Simulation summary

| compound | space group | system | functional | remark | result | experiment |
|---|---|---|---|---|---|---|
| GaNb2AsS4 | P-3m1 | - | DFT-PBEsol | doubtful | density of states within about 0.2 eV of the Fermi level 0.382 states/eV per atom | - |
| ordered CdS0.5Se0.5 | P3m1 | (11-20) in-plane biaxial strain of +1.5% | DFT-PBEsol | - | lattice constant a 4.235 Å; lattice constant c 27.86 Å; density 5.237 g/cm³; mean distance to the nearest neighbour 2.564 Å; shortest distance from Cd to its first shell of neighbours 2.535 Å; longest distance from Cd to its first shell of neighbours 2.652 Å | - |
| MgIn2SiO6 | P-6m2 | - | MACE-MPA-0+D3(BJ) (machine-learned potential) | - | volume 11.6 Å³/atom | - |
| SnBiSbTe4 | - | sheet | DFT-PBEsol | - | electron affinity 4.38 eV | - |
| titanium nitride | Fm-3m | cell parameters taken from HfN | DFT (r2SCAN) | - | density of states within about 0.2 eV of the Fermi level 0.544 states/eV per atom; mean Fermi velocity 5.874 10⁵ m/s | - |
| monoclinic tungsten trioxide | P21/c | uniaxially strained by +2% along [100], zero transverse strain | DFT-PBE | - | computed band gap 1.40 eV | unstrained WO3 (P21/c): band gap = 2.75 eV |
| Fe3CoPt3Ni5 | Pmm2 | (001) in-plane biaxial strain of +2% | DFT-PBEsol | - | longest distance from Fe to its first shell of neighbours 2.605 Å; strain normal to the (001) plane -2.204 % | - |
| TiSSe | P63mc | - | optB88-vdW | - | volume 21.1 Å³/atom | - |
| hafnium oxide | P42/nmc | ε_[001] = +1.5%, uniaxial | DFT-PBEsol | - | energy relative to the unstrained cell 2.128 meV/atom; uniaxial stress, positive in tension 4.514 GPa | - |
| PbWSe4 | P2/m | - | rev-vdW-DF2 | - | density of states within about 0.2 eV of the Fermi level 0.349 states/eV per atom | - |
| beta-potassium carbonate | - | - | DFT (r2SCAN) | - | volume 15.5 Å³/atom | K2CO3 (P21/c): volume = 15.71 Å³/atom (diffraction) |
| ordered NiGe0.125Si0.875 | Cm | (001) in-plane biaxial strain of -1.5% | MACE-MPA-0 (machine-learned potential) | - | volume 12.1 Å³/atom | - |
| Li6S2HBr | C2 | - | LAK | - | hole mass (harmonic mean over directions) 1.458 m_e | - |
| Ta3VS10 | Cm | - | PET-MAD-S 1.6 (machine-learned potential) | without LO-TO splitting | top optical phonon 473 cm-1 | - |
| cesium silver bismuth chloride | Fm-3m | cell parameters taken from Cs2AgInCl6 | DFT-PBE | - | lowest optical phonon at the zone centre (negative if imaginary) -28.91 cm⁻¹ | - |
| Cu2ZnSnS4 | I-42m | +1.6% biaxial strain in the (001) plane, other dimensions held | DFT-PBE | - | energy relative to the unstrained cell 4.271 meV/atom; mean in-plane stress, positive in tension 2.212 GPa | - |
| Ga4PAs2Sb | Amm2 | - | GFN1-xTB (tight binding) | without LO-TO splitting | top optical phonon 284 cm-1 | - |
| MgZn5O6 | Cm | - | rigid-ion Morse (force field) | - | shear modulus (Hill average) 37.53 GPa; Young's modulus (Hill average) 103.7 GPa | - |
| Au2PbGeSe4 | I-4 | - | PET-OMat-S (machine-learned potential) | - | volume 29.1 Å³/atom | - |
| stannite-type CZTSe | - | (100) in-plane biaxial strain of +1.5% | PBE+D3 | - | volume 23.6 Å³/atom | unstrained Cu2ZnSnSe4 (I-42m): volume = 22.93 Å³/atom (diffraction) |
| CaZnSSe | P3m1 | - | DFT-PBE | - | volume 27.6 Å³/atom | - |
| PbSi3C | C2/m | at 4 GPa | r2SCAN+rVV10 | - | density of states within about 0.2 eV of the Fermi level 0.185 states/eV per atom | - |
| Ba2ZrPbO6 | P4/mmm | - | DFT-PBEsol | doubtful: it includes the strain energy of another functional's geometry | energy of formation -2.59 eV/atom | - |
| Li4AgInSn2 | R-3m | -0.75% uniaxial strain along [11-20] | DFT-PBE | - | density of states within about 0.2 eV of the Fermi level 0.332 states/eV per atom; energy relative to the unstrained cell 0.144 meV/atom; uniaxial stress, positive in tension -0.273 GPa | - |